DFT results

| formula | symmetry | system | theory | result | expt. |
|---|---|---|---|---|---|
| trigonal SnGe$_{6}$Pb | P3m1, trigonal | - | PET-OMat-S (machine-learned potential) | formation enthalpy 0.11 eV atom⁻¹ | - |
| Ga3AlN4 | R-3m | +1.5% biaxial strain in the (0001) plane | DFT (PBEsol) | calculated min. direct gap 1.127 eV | Ga3AlN4 (alloy, P63mc): band gap = 3.95 eV (film, 106 nm, 300 K, spectroscopic ellipsometry) |